Calculated properties

| Formula | Symmetry | System | observed | Method | Calculated electronic band gap [eV] |
|---|---|---|---|---|---|
| rock-salt MnO | Fm-3m | on the r2SCAN+U structure | band gap = 4.1 eV (powder, O K-edge x-ray emission and absorption) | PBE0 | 3.62 |
| bixbyite In2O3 | Ia-3 | - | optical gap = 3.71 eV (bixbyite) | HSEsol | 2.67 |
| Tl$_{2}$SnS$_{3}$ | C2/m | on the r2SCAN+rVV10 structure | band gap = 1.44 eV (indirect) | LC-ωPBE | 5.53 |
| bismuthinite (bismuth sulfide) | Pnma | - | band gap = 1.28 eV | PBE+D3 | 1.21 |
| NaInSe$_{2}$ | R$\bar{3}$m | on the r2SCAN structure | - | G0W0 from PBE | 2.01 |
| Na$_{2}$Zn$_{3}$(SeO$_{3}$)$_{4}$ | C2/c | - | - | vdW-DF-cx | 3.57 |
| gamma-copper(I) bromide | - | - | band gap = 2.94 eV (cubic, 293 K) | HSE06+D3 | 2.22 |
| Na2In2GeSe6 | Cc | - | band gap = 2.47 eV (monoclinic) | AM05 | 1.49 |